MgAgAs-type NiErSb, +1% biaxial strain in the (110) plane
functional: hybrid DFT (HSE06)
volume per atom: 21 Å3/atom
lab value: unstrained NiErSb (F-43m): volume 20.55 Å³/atom (diffraction)

WMo2IrO8 (space group P2/m)
functional: PET-MAD-S 1.6 (machine-learned potential)
volume per atom: 11 Å3/atom

C₃H₆Cl₆Si₃ (space group P1̄)
functional: r²SCAN+D3(BJ)-ATM
volume per atom: 17 Å3/atom
lab value: volume 17.37 Å³/atom (293 K, diffraction)

In₉LaCa₂ (space group P4/mmm)
functional: DFT (PBEsol)
volume per atom: 25 Å3/atom